Computed values

MnTi2O6 (I41md) | r2SCAN+U | bulk modulus: 235 GPa
NiOsO4 (I41md) | r2SCAN+U | shear modulus: 80 GPa | Young's modulus: 211 GPa
monoclinic Mo₂CoAs₃ (P2₁/c) | a learned potential, on a structure that the potential relaxed and DFT didn't | volume by a learned potential, on a structure that it relaxed and DFT didn't: 15.26 Å³ per atom | formation energy by a learned potential, on a structure that it relaxed and DFT didn't: -0.269 eV per atom | energy above rivals by a learned potential, on a structure that it relaxed and DFT didn't: 62 meV per atom
Mn3Fe4Pd (Fmmm) | r²SCAN | shear modulus: 65 GPa | Young's modulus: 168 GPa
orthorhombic Mn₃MoN₄ (Amm2) | r²SCAN | formation energy: -0.6 eV per atom
orthorhombic Zn₃Be₂O₅ (Pna2₁) | r2SCAN+rVV10 | density: 5.18 g/cm³ | energy above competing phases: 24 meV/atom | cohesive energy: 4.89 eV/atom
tetragonal Mn₂Ti₃N₅ (P4/mmm) | r2SCAN+U | largest atomic moment: 3.73 μB | magnetisation: 0.24 T | size of the spin polarisation at Fermi level: 5 % | lead of parallel spins over the best other order: -12 meV per magnetic atom
orthorhombic Gd₂UHfO₈ (Pmm2) | r²SCAN | largest atomic moment: 6.87 μB | magnetisation: 0.00 T | lead of parallel spins over the best other order: -2 meV per magnetic atom
YMn2Al2B (P4/mmm) | r²SCAN | formation energy: -0.4 eV per atom
triclinic FeZrF₇ (P1̄) | r2SCAN+U+rVV10 | lead of parallel spins over the best other order: -2 meV per magnetic atom
monoclinic Y₅Si₂ (C2/m), spin polarisation off | r²SCAN | volume: 27 Å³ per atom
monoclinic FeScTaO₅ (Cc) | r2SCAN+U | volume: 11 Å³ per atom
orthorhombic Al₄Ge₃ (Amm2) | r²SCAN | density: 4.08 g/cm³ | energy above competing phases: 18 meV/atom | cohesive energy: 3.70 eV/atom | states at Fermi level: 0.23 per eV per atom
monoclinic NiFeAl₂S₅ (Cm) | r2SCAN+rVV10 (remark: the magnetic order is undecided) | net magnetic moment: 0.0 μB per atom
rhombohedral Ca₂Zr₃Se₈ (R3̄m) | the learned potential PET-MAD, at its own relaxed structure and not DFT's | volume in a learned potential, at its own relaxed structure: 28.58 Å³ per atom | formation energy in a learned potential, at its own relaxed structures: -1.775 eV per atom | energy above rivals in a learned potential, at its own relaxed structures: 31 meV per atom
monoclinic Pt₃CTe (Pm) | r2SCAN+rVV10 | net magnetic moment: 0.0 μB per atom
tetragonal TiSn₂O₄ (P4₂/mbc) | HSE | calculated least direct gap: 2.00 eV [experimental value: optical gap = 1.5 eV (roughly, the onset of the photovoltage, at an unstated temperature, by surface photovoltage spectroscopy, on a powder)]
triclinic CuMnVI₆ (P1̄) | r2SCAN+U+rVV10 | formation energy: -0.5 eV per atom
monoclinic EuHfF₇ (P2₁) | GGA-PBEsol | energy to lift an f electron into the empty bands, in the Hubbard-I limit: 9.5 eV
AlSi2Bi (Pmm2) | r2SCAN+rVV10 | net magnetic moment: 0.0 μB per atom
monoclinic BaMnO₂ (C2/c) | r²SCAN | formation energy: -2.4 eV per atom
Na7TaMo4Tc3O24 (P1) | r2SCAN+U | gain of the lowest order found, collinear or not, over the try's own: 15.8 meV per magnetic atom | gain of a non-collinear order with the crystal held: 22.0 meV per magnetic atom | angle between the nearest spins that lie on no one line: 120 ° | gain of a non-collinear order over the lowest collinear one: 15.8 meV per magnetic atom | gain of a non-coplanar order over the lowest flat or collinear one: 0.0 meV per magnetic atom | lead of the lowest order, collinear or not, over parallel spins: 164 meV per magnetic atom
orthorhombic LiV₂Cr₂Co₂B₁₂ (Immm) | r²SCAN | density: 5.22 g/cm³ | energy above competing phases: 15 meV/atom | cohesive energy: 5.82 eV/atom | states at Fermi level: 0.16 per eV per atom
Sc3AsO6 (Pbca) | r2SCAN+rVV10 | net magnetic moment: 0.0 μB per atom
orthorhombic FeNi₂Bi (Pmna) | r2SCAN+rVV10 | net magnetic moment: 1.1 μB per atom
orthorhombic Mn₂AlSi₃B₂₄ (Pmn2₁) | r²SCAN | formation energy: 0.0 eV per atom
monoclinic Ag₂S₂O₅ (P2₁/c) | r2SCAN+rVV10 | formation energy: -1.0 eV per atom
MnFe3ScIn3O12 (Pmma) | r2SCAN+U+rVV10 | formation energy: -2.1 eV per atom
monoclinic La₄Fe₆O₁₅ (Cm) | HSE | largest atomic moment: 3.81 μB | magnetisation: 0.00 T | lead of parallel spins over the best other order: -134 meV per magnetic atom
tetragonal HfZrWAu (P4/nmm) | r²SCAN | net magnetic moment: 0.0 μB per atom
monoclinic Fe₂Ga₃Al₅ (Cm) | r²SCAN | energy above competing phases: 48 meV/atom | cohesive energy: 3.70 eV/atom
SrLa2CuO5 (C2/m) | r²SCAN | volume: 15 Å³ per atom